Benchmark for C3H7CdNO6 (Pna21)

Volume
- calculated, r2SCAN+rVV10: 9.65 Å³/atom
- expt.: 10.01 Å³/atom (100 K, diffraction)
- expt.: 9.98 Å³/atom (293 K, diffraction)